SrCuOTe (Cmcm) by PBEsol → cell volume per atom 22.3 Å³/atom
NaCl-type CsF by PBE+D3 → cell volume per atom 28.6 Å³/atom; vs measured: volume 27.11 Å³/atom (diffraction)
B2AsSb (P-4m2) by PBEsol → cell volume per atom 15.7 Å³/atom
Zr₂NbWC₄ (C2/m), +2.4% [100] uniaxial strain by r2SCAN → cell volume per atom 11.9 Å³/atom
ordered Sn₀.₅Ge₀.₅O₂ (Cmmm) by PBEsol → cell volume per atom 10.8 Å³/atom
Hg2ZnTe3 (Imm2) by PET-OMAD-S+D3(BJ) (machine-learned potential) → cell volume per atom 31.0 Å³/atom
Ca2ZrTiO6 (P4/mmm) by rigid-ion Morse (force field) → cell volume per atom 12.8 Å³/atom
In4PAsSb2 (Cm), +2% biaxial strain in the (001) plane by PBEsol → cell volume per atom 31.3 Å³/atom
InGa₂N₃ (Cm), +1% equibiaxial strain in (100) by GFN1-xTB (tight binding) → cell volume per atom 14.4 Å³/atom
Ba₃Ti₂SnO₉ (Cmm2), -1.2% [010] uniaxial strain by SevenNet-l3i5 (machine-learned potential) → cell volume per atom 13.8 Å³/atom
As₂Se₃ (R-3m) by PBE+D3(BJ) → cell volume per atom 22.3 Å³/atom; vs measured: As2Se3 (P21/c): volume 25.62 Å³/atom (diffraction)
CsSrCl₃ (Cm), -0.75% [100] uniaxial strain by PBEsol → cell volume per atom 35.5 Å³/atom
PdAgSn₈ (C222) by PBEsol → cell volume per atom 24.2 Å³/atom
epsilon-FeSi, at 4 GPa by LDA → cell volume per atom 10.3 Å³/atom
YScO₃ (R-3c) by r2SCAN → cell volume per atom 12.4 Å³/atom
ordered Al₀.₅In₀.₅N (Cm), -0.75% equibiaxial strain in (001) by PBEsol → cell volume per atom 12.7 Å³/atom
CsSnI₂Br perovskite (P4/mmm), +1.5% [100] uniaxial strain by PBEsol → cell volume per atom 44.5 Å³/atom
Nb₂Se₅ (I4/mmm), at 2 GPa by RPBE → cell volume per atom 39.6 Å³/atom
pyrochlore Y₂Hf₂O₇, -0.5% [110] uniaxial strain by PET-OMat-S (machine-learned potential) → cell volume per atom 13.1 Å³/atom
ZrTiMo₂Si₈ (Pm) by PBEsol → cell volume per atom 14.6 Å³/atom
ordered Ga₀.₇₅In₀.₂₅N (Cm) by PET-OMAD-S (machine-learned potential) → cell volume per atom 12.4 Å³/atom
Nb2AsP (Imm2), -0.75% biaxial strain in the (001) plane by PBEsol → cell volume per atom 16.2 Å³/atom
TiMoRu₆ (P-6m2) by PBEsol → cell volume per atom 13.8 Å³/atom
PbZn₆S₇ (R3m) by LDA → cell volume per atom 20.1 Å³/atom
ordered Cd₀.₈Zn₀.₂O (R-3m), +1.6% equibiaxial strain in (0001) by PET-OMAD-S (machine-learned potential) → cell volume per atom 12.5 Å³/atom
AlBiO₄ (I-4) by MACE-MPA-0 (machine-learned potential) → cell volume per atom 19.7 Å³/atom
Cd₂ZnO₃ (P-6m2) by PBEsol → cell volume per atom 14.0 Å³/atom
wurtzite MgTe (P6₃mc), +0.75% equibiaxial strain in (0001) by PBE → cell volume per atom 34.8 Å³/atom; vs measured: unstrained MgTe (P63mc): volume 33.00 Å³/atom (diffraction)
CuPt-ordered InP₀.₅As₀.₅ (R3m), -2% equibiaxial strain in (0001) by MACE-MPA-0 (machine-learned potential) → cell volume per atom 27.4 Å³/atom
ordered Ga₀.₇₅Al₀.₂₅As (Amm2), -4.5% [001] uniaxial strain by PET-OMat-S+D3(BJ) (machine-learned potential) → cell volume per atom 22.6 Å³/atom
SiO₂ (P6₂22) by SevenNet-l3i5+D3(BJ) (machine-learned potential) → cell volume per atom 13.8 Å³/atom; vs measured: volume 13.23 Å³/atom (diffraction)
KAuBrI (R3m), at 1.5 GPa by PBE → cell volume per atom 32.7 Å³/atom